Calculated properties

crystal  space group  lab value  functional  result
indium gallium aluminum antimonide InGaAl₂Sb₄  Pm, monoclinic  -  MACE-MPA-0 (machine-learned potential)  shear modulus (Hill average) 22.76 GPa; Young's modulus (Hill average) 58.92 GPa
NbCrC  P3m1  -  SevenNet-l3i5 (machine-learned potential)  shear modulus (Hill average) 50.90 GPa; Young's modulus (Hill average) 141.3 GPa; elastic constant C11 273.9 GPa; elastic constant C12 155.2 GPa; elastic constant C13 180.6 GPa; elastic constant C33 341.9 GPa
rocksalt lithium chloride  -  shear modulus 19.23 GPa (NaCl structure, polycrystal, 298 K, Voigt-Reuss-Hill average of single-crystal constants, from single-crystal elastic constants), Young's modulus 47.97 GPa (NaCl structure, polycrystal, 298 K, Voigt-Reuss-Hill average of single-crystal constants, from single-crystal elastic constants), C11 49.27 GPa (single crystal, 295 K), C12 22.8 GPa (rock-salt, single crystal, 298 K), C44 24.9 GPa (300 K)  revPBE  shear modulus (Hill average) 17.35 GPa; Young's modulus (Hill average) 43.09 GPa; elastic constant C11 42.47 GPa; elastic constant C12 20.42 GPa; elastic constant C44 23.52 GPa
Al4TeSeS2  P3m1  -  SevenNet-l3i5+D3(BJ) (machine-learned potential)  shear modulus (Hill average) 12.40 GPa; Young's modulus (Hill average) 32.16 GPa; elastic constant C11 72.22 GPa; elastic constant C12 24.22 GPa; elastic constant C13 9.28 GPa; elastic constant C33 31.95 GPa
Mg4As2S  P4/mmm  -  MACE-MPA-0 (machine-learned potential)  shear modulus (Hill average) 23.97 GPa; Young's modulus (Hill average) 62.25 GPa; elastic constant C11 90.55 GPa; elastic constant C12 26.96 GPa; elastic constant C13 26.01 GPa; elastic constant C33 130.6 GPa
intermetallic Ag₃Cu₃Sn₂  P-6m2, hexagonal  -  MACE-MPA-0 (machine-learned potential)  shear modulus (Hill average) 22.41 GPa; Young's modulus (Hill average) 61.32 GPa; elastic constant C11 97.15 GPa; elastic constant C12 62.13 GPa; elastic constant C13 65.21 GPa; elastic constant C33 127.1 GPa
yttrium scandium nitride YSc₂N₃  I4/mmm, tetragonal  -  PBEsol  shear modulus (Hill average) 145.1 GPa; Young's modulus (Hill average) 347.2 GPa; elastic constant C11 382.9 GPa; elastic constant C12 92.47 GPa; elastic constant C13 94.17 GPa; elastic constant C33 389.4 GPa
Hf₂Nb₃C₂N₃  C2/m, monoclinic  -  PET-OMat-S (machine-learned potential)  shear modulus (Hill average) 136.9 GPa; Young's modulus (Hill average) 349.3 GPa; Poisson's ratio (Hill average) 0.276; longitudinal speed of sound in a polycrystal 6.634 km/s; transverse speed of sound in a polycrystal 3.689 km/s; elastic Debye temperature 540.5 K
mercury tin sulfide HgSnS₃  R-3, rhombohedral  -  PET-OMat-S+D3(BJ) (machine-learned potential)  shear modulus (Hill average) 14.66 GPa; Young's modulus (Hill average) 39.74 GPa; elastic constant C11 113.1 GPa; elastic constant C12 54.25 GPa; elastic constant C13 22.28 GPa; elastic constant C33 46.05 GPa
Sc6GaN7  Immm  -  SevenNet-l3i5 (machine-learned potential)  shear modulus (Hill average) 123.3 GPa; Young's modulus (Hill average) 306.6 GPa
TiO₂ (titanium dioxide)  P3₂21, trigonal  TiO2 (phase not stated): Young's modulus 293 GPa; TiO2 (tetragonal): shear modulus 113 GPa (polycrystal, 293 K)  MACE-MPA-0 (machine-learned potential)  shear modulus (Hill average) 15.86 GPa; Young's modulus (Hill average) 41.23 GPa; elastic constant C11 57.13 GPa; elastic constant C12 21.31 GPa; elastic constant C13 23.48 GPa; elastic constant C33 58.40 GPa
HfSiO₄ (hafnium silicate)  Cmmm, orthorhombic  HfSiO4 (I41/amd): Young's modulus 297 GPa (powder, nanoindentation)  MACE-MPA-0 (machine-learned potential)  shear modulus (Hill average) 129.8 GPa; Young's modulus (Hill average) 327.8 GPa
lithium vanadium telluride Li₂VTe₂  P-4m2, tetragonal  -  PET-OMat-S (machine-learned potential)  shear modulus (Hill average) 8.93 GPa; Young's modulus (Hill average) 23.88 GPa; elastic constant C11 40.43 GPa; elastic constant C12 18.91 GPa; elastic constant C13 16.91 GPa; elastic constant C33 33.82 GPa
Mo₄SSe₄Te₃  P3m1, trigonal  -  PET-OMat-S+D3(BJ) (machine-learned potential)  shear modulus (Hill average) 32.89 GPa; Young's modulus (Hill average) 82.43 GPa; elastic constant C11 160.2 GPa; elastic constant C12 49.15 GPa; elastic constant C13 16.88 GPa; elastic constant C33 69.14 GPa
KScZr2O6  Pmm2  -  SevenNet-0 (machine-learned potential)  shear modulus (Hill average) 23.22 GPa; Young's modulus (Hill average) 64.89 GPa
HfTa₃C₂O₂  P3m1, trigonal  -  MACE-MPA-0 (machine-learned potential)  shear modulus (Hill average) 69.97 GPa; Young's modulus (Hill average) 189.8 GPa; elastic constant C11 370.0 GPa; elastic constant C12 177.8 GPa; elastic constant C13 155.4 GPa; elastic constant C33 288.6 GPa